| formula | symmetry | system | theory | remark | result | expt. |
|---|---|---|---|---|---|---|
| double perovskite Ca3WO6 | - | (100) biaxial strain, ε = +1.2% | HSE06 hybrid DFT | - | volume 13 Å³/atom | unstrained Ca3WO6 (P21/c): volume 12.91 Å³/atom (diffraction) |
| Mg4ScAg | P4/mmm | - | PET-MAD-S 1.6 (machine-learned potential) | - | lowest optical phonon at the zone centre (negative if imaginary) 82.27 cm⁻¹ | - |
| SnHfO3 | P21/m | - | HSE06 hybrid DFT | - | calculated smallest direct gap 2.898 eV | - |
| LuTiSbO6 | #149 | - | HSE06 hybrid DFT | - | calculated smallest direct gap 4.620 eV | - |
| rhombohedral LaFeO3 | R-3c | -2.4% biaxial strain in the (0001) plane | r²SCAN+rVV10 | - | density of states within about 0.2 eV of the Fermi level 0.283 states/eV per atom; spin polarisation near the Fermi level -27.60 %; largest spin moment on one atom 3.789 μB; energy relative to the unstrained cell 11.87 meV/atom; mean in-plane stress, positive in tension -7.038 GPa | unstrained LaFeO3 (Pnma): ordered moment 4.6 μB (for Fe) |
| Ta5W | P4/mmm | - | MACE-MPA-0 (machine-learned potential) | - | volume 18 Å³/atom | - |
| CSe2 | #64 | pressure: 1.5 GPa | HISS | - | calculated smallest direct gap 2.832 eV | - |
| antiperovskite Mn3HgN | #221 | - | r2SCAN meta-GGA | not the ground state | density 9.410 g/cm³; mean distance to the nearest neighbour 2.198 Å; lattice constant a 4.061 Å; mean distance from the Hg site to its 12 nearest neighbours 2.871 Å | a = 4.072 Å (295 K) |
| Y-Zr-Ir-Al compound YZrIr2Al | #119 | - | vdW-DF-cx | - | volume 20 Å³/atom | - |
| barium ruthenium iridium germanide (BaRuIrGe2) | #119 | - | r2SCAN meta-GGA | - | resistivity times mean free path, ρλ (along c) 13.29 10⁻¹⁶ Ω m² | - |
| VGeO4 | I-4 | -3% uniaxial strain along [001] | r2SCAN meta-GGA | - | calculated band gap 0.6 eV | - |
| Ti4S5Te3 | #156 | - | r²SCAN+D3(BJ) | - | bulk modulus 36 GPa | - |
| RbBC | #194 | - | HSE06 hybrid DFT | - | density 4.726 g/cm³; mean distance to the nearest neighbour 2.090 Å; lattice constant a 2.910 Å; lattice constant c 10.38 Å; mean distance from the Rb site to its 18 nearest neighbours 3.030 Å | - |
| lithium palladium oxide (Li2PdO3) | #12 | - | DFT (PBEsol) | - | calculated band gap 1.5 eV | band gap 2.29 eV (UV-vis diffuse reflectance) |
| Ba-Ag-Pb compound BaAg3Pb | #42 | - | optPBE-vdW | - | calculated band gap 0.0 eV | - |
| SbGa2Al3As6 | P3m1 | - | DFT (PBEsol) | - | volume 24 Å³/atom | - |